CuPt-ordered GaP0.5As0.5 was studied in DFT (PBE), where its V/N equals 22.6 A^3/atom.

Within DFT (PBE), Cs3KPt2C4 in P3m1 is found to have a V/N of 28.9 A^3/atom.

Zn3As2P4 in P-43m was studied in PET-MAD-S 1.6 (machine-learned potential), where its V/N equals 19.9 A^3/atom.

Within DFT (PBE), Lu3LaO4Cl4 in I4mm (remark: doubtful) is found to have a V/N of 19.4 A^3/atom.

Li4H8O4I2BrCl in Pm was studied in DFT (PBEsol), where its V/N equals 13.3 A^3/atom.

Within PET-OMat-S (machine-learned potential), ordered Ga0.8Al0.2As in Cm is found to have a V/N of 23.8 A^3/atom.

HfZrCa2O6 in Fm-3m was studied in optB88-vdW, where its V/N equals 13.8 A^3/atom.

H4MnO2Cl2 in C2/m was studied in DFT (PBE), where its V/N equals 14.2 A^3/atom. Experiment gives it a volume of 13.22 Å³/atom (diffraction).